DFT results

Within GGA-PBE, a neutral sulfur vacancy (V$_\text{S}$) in CdZnSSe (P3m1) (36-atom cell) is found to have a mean outward shift of the defect site's first shell of neighbours of 0.045 Å and a largest shift of a host atom of 0.939 Å. Ga2TeSe (P3m1) was studied in revPBE+D3(BJ), where its calculated band gap equals 0.48 eV. When GaTe0.5Se0.5 (alloy, monoclinic, C2/m) is measured, the band gap is 1.8 eV (nanostructure, photoluminescence).